Calculated properties

| Crystal | Space group | Case | Method | Remark | Result | observed |
|---|---|---|---|---|---|---|
| hexagonal TiTaSi2 | P-6m2 | - | PBEsol | - | elastic constant C13 126.0 GPa; elastic constant C33 352.1 GPa; elastic constant C44 124.1 GPa; Poisson's ratio (Hill average) 0.329; longitudinal speed of sound in a polycrystal 5.736 km/s; transverse speed of sound in a polycrystal 2.899 km/s | - |
| delta-niobium mononitride | - | - | TPSS | doubtful: the pseudopotential, basis or grid may have caused an error | formation energy -0.91 eV per atom | NbN (phase not stated): formation enthalpy = -59 kcal/mol (298 K) |
| Hg3Sb | Pm-3m | - | LDA | - | volume 22.8 Å³ per atom | - |
| monoclinic V3MoNi8 | C2/m | +3.6% shear, axes [001] and [010] | MACE-MPA-0 (machine-learned potential) | - | energy relative to the unstrained cell 6.166 meV/atom; shear stress 4.662 GPa | - |
| rhombohedral scandium(III) chloride (ScCl3) | R-3 | (0001) plane strained biaxially by +1.5% | r²SCAN+rVV10 | - | hole mass (harmonic mean over directions) 1.414 m_e; energy relative to the unstrained cell 2.209 meV/atom; mean in-plane stress, positive in tension 0.903 GPa | - |
| Hf2N2O | P21/m | - | r2SCAN | - | calculated smallest direct gap 2.264 eV | - |
| tetragonal Ba3Hf3Al2 | P-4m2 | - | PBEsol | - | calculated band gap 0.00 eV | - |
| tetragonal Ba4PbTi5O15 | P4/mmm | uniaxially strained by -0.5% along [110] | PBE | - | calculated smallest direct gap 1.940 eV | - |
| ZrO2 | Pca21 | +2% biaxial strain in the (100) plane | LDA | doubtful | mean electron effective mass 1.60 electron masses | - |
| zinc blende boron phosphide | F-43m | +3% (001) biaxial strain, out-of-plane dimension fixed | LDA | without LO-TO splitting | highest zone-center phonon frequency 783 cm⁻¹ | unstrained BP (zinc blende, F-43m): highest zone-centre phonon = 794 cm⁻¹ (300 K, Raman scattering) |
| monoclinic ordered InP0.6As0.4 | Cm | uniaxially strained by +2.4% along [010] | GFN1-xTB (tight binding) | - | energy relative to the unstrained cell 2.805 meV/atom; uniaxial stress, positive in tension 1.399 GPa | - |
| orthorhombic TiTaAl6 | Cmmm | - | r2SCAN | - | density of states within about 0.2 eV of the Fermi level 0.273 states/eV per atom | - |